Simulation summary

r2SCAN+U run on Rb3Mn2Pd2F12 [No. 25] finished: E_f = -2.52 eV per atom
DFT (r2SCAN) run on LiNi3Fe2O8 [R-3m] finished: E_f = -1.43 eV per atom
DFT (r2SCAN) run on LiMn2AgAs2 [No. 129] finished: E_f = -0.47 eV per atom
DFT (LDA) run on V5S4 [I4/m] finished: E_f = -1.11 eV per atom
DFT-PBE run on ErPtIn [P-62m] finished: E_f = -0.99 eV per atom
DFT (r2SCAN) run on ZrIr4Be [No. 123] finished: E_f = -0.71 eV per atom
DFT-PBE run on Ti3W2Ir3 [No. 193] finished: E_f = -0.44 eV per atom
r2SCAN+U run on Y2Cr2O7 [No. 88] finished: E_f = -2.95 eV per atom
DFT (r2SCAN) run on Na2NiFeO4 [P2/m] finished: E_f = -1.56 eV per atom
r2SCANh run on MgSnP2 [No. 9] finished: E_f = -0.31 eV per atom
DFT-PBE run on CsCl-type LaZn [No. 221] finished: E_f = -0.32 eV per atom; vs lab value: formation enthalpy = -59.99 kJ/mol (powder, 298 K, solution calorimetry in liquid tin)
DFT (r2SCAN) run on D022 vanadium trialuminide finished: E_f = -0.34 eV per atom; vs lab value: formation enthalpy = -111 kJ/mol (at 298 K, by calorimetry)
DFT-PBE run on GdThTl [No. 194] finished: E_f = -0.11 eV per atom
r2SCAN+rVV10 run on CsGaSn2Te6 [No. 1] finished: E_f = -0.47 eV per atom
r2SCAN+rVV10 run on C28P20S9 [No. 143], spin-restricted finished: E_f = 0.00 eV per atom
r2SCAN+rVV10 run on CsBi2O3I [R3m] finished: E_f = -1.37 eV per atom
DFT (r2SCAN) run on Ca2GeO4 [Pnma] finished: E_f = -2.80 eV per atom
DFT (r2SCAN) run on TbRhPd3Cd3 [R-3m] finished: E_f = -0.57 eV per atom
r2SCAN+rVV10 run on Cs4InSbCl12 [P4/mmm] finished: E_f = -1.79 eV per atom
r2SCAN+rVV10 run on RbMnO2 [No. 122] finished: E_f = -1.89 eV per atom
r2SCAN+U run on Mn3OsO6 [No. 146] finished: E_f = -1.75 eV per atom
DFT (r2SCAN) run on VReRuP [No. 82] finished: E_f = -0.50 eV per atom
DFT-PBE run on Hf2IrGe [No. 38] finished: E_f = -0.79 eV per atom
r2SCAN+rVV10 run on PdTeS [No. 29] finished: E_f = -0.29 eV per atom